Calculated properties

Compound; Symmetry; Case; Method; Remark; Result; measured
W2Co2NiRh; C2; -0.8% biaxial strain in the (001) plane; DFT-HSE06; -; "density of states within about 0.2 eV of the Fermi level 0.538 states/eV per atom; energy relative to the unstrained cell 2.941 meV/atom; mean in-plane stress, positive in tension -4.836 GPa"; -
TiMoGe; Pnma, no. 62; [010] axis strained uniaxially by -1%; DFT-PBEsol; -; "density of states within about 0.4 eV of the Fermi level 0.550 states/eV per atom; energy relative to the unstrained cell 0.863 meV/atom; uniaxial stress, positive in tension -1.699 GPa"; -
HfVSeTe3; Pm; -; EV93; -; net magnetic moment 0.22 μB per atom; -
KIrTe2; P-3m1; -; GAM; -; lowest optical phonon at the zone centre (negative if imaginary) 79.22 cm⁻¹; -
Fe2PtNiN; P4/mmm; at 5 GPa; rVV10; -; "density of states within about 0.2 eV of the Fermi level 0.820 states/eV per atom; spin polarisation near the Fermi level -63.51 %; largest spin moment on one atom 2.465 μB; magnetocrystalline anisotropy (positive for an easy axis) 0.278 meV/atom; magnetocrystalline anisotropy per volume (positive for an easy axis) 3.932 MJ/m³; orbital moment of the most magnetic element 0.043 μB"; -
ordered SrZnGe0.5Sn0.5; P-6m2, no. 187; -; HSE12s; -; "elastic constant C33 55.10 GPa; elastic constant C44 31.34 GPa; Poisson's ratio (Hill average) 0.183; longitudinal speed of sound in a polycrystal 4.188 km/s; transverse speed of sound in a polycrystal 2.608 km/s; elastic Debye temperature 285.7 K"; -
ordered SrS0.2Se0.8; Immm, no. 71; -; DFT-HSE06; -; calculated band gap 3.14 eV; -
InSnSb; F-43m; -; TASK; -; "density of states within about 0.2 eV of the Fermi level 0.618 states/eV per atom; mean Fermi velocity 10.00 10⁵ m/s"; -
PdGe (palladium monogermanide); P63/mmc, no. 194; -; DFT-HSE06; -; calculated band gap 0.00 eV; -
Cr6SnSi; P-3; -; DFT-r2SCAN; doubtful; "density 7.703 g/cm³; mean distance to the nearest neighbour 2.320 Å"; -
NbW5Mo; Fmm2; +2% biaxial strain in the (010) plane, other dimensions held; DFT-HSE06; -; calculated band gap 0.00 eV; -
ordered Hf0.5Ti0.5ZrO; Pm, no. 6; ordered Pm structure with 62% unlike-atom pairs; EV93; -; calculated band gap 0.00 eV; -
ZrSnPtS6; P3m1; +1% biaxial strain in the (0001) plane; r2SCAN+D3(BJ); -; "hole mass (harmonic mean over directions) 1.516 m_e; energy relative to the unstrained cell 2.407 meV/atom; mean in-plane stress, positive in tension 1.827 GPa"; -
wurtzite-stannite MgCu2SiS4; -; -; GLLB-SC; -; mean electron effective mass 0.26 electron masses; -
Cu2FeAlO4; P-3m1, no. 164; (10-10) biaxial strain, ε = +2%; DFT-PBEsol; -; "lattice constant c 11.60 Å; density 5.679 g/cm³; mean distance to the nearest neighbour 1.882 Å; shortest distance from Fe to its first shell of neighbours 1.926 Å; longest distance from Fe to its first shell of neighbours 1.936 Å; strain normal to the (10-10) plane -1.893 %"; -
HfZr3O8; P1; -; DFT-r2SCAN; -; longest distance from O to its first shell of neighbours 2.271 Å; -
Li6AsBi; P-6m2, no. 187; -; BEEF-vdW; -; lowest optical phonon at the zone centre (negative if imaginary) -250.6 cm⁻¹; -
Hf3ZrIn2C2; P-3m1; P-3m1 order with 0% unlike pairs; DFT-PBEsol; -; volume 17.4 Å³ per atom; -
Bi2TeO6; Cmce; at 3 GPa; DD-r2SCANH; -; "onset of strong absorption (10 per μm) 4.526 eV; reflectance at 589 nm 14.60 %; refractive index at 589 nm 2.237; extinction coefficient at 589 nm 0.000; refractive index at 193 nm 3.033; extinction coefficient at 193 nm 0.649"; -
Ba2IrAl; R3m, no. 160; -; MACE-MPA-0 (machine-learned potential); without LO-TO splitting; highest zone-center phonon frequency 284 cm⁻¹; -
trirutile Ta2VO6; -; (100) biaxial strain, ε = +1%; mBEEF; not the ground state; volume 11.7 Å³ per atom; unstrained Ta2VO6 (P42/mnm): volume 11.05 Å³/atom (diffraction)
KTmO2; R-3m; -; OFR2; -; volume 15.3 Å³ per atom; -
ordered In0.2Al0.8Sb0.4As0.6; I-4m2, no. 119; -; vdW-DF3-opt2; -; volume 26.6 Å³ per atom; -
ordered Cd0.75Hg0.25Te; R3m, no. 160; -; DFT-r2SCAN; -; volume 35.4 Å³ per atom; -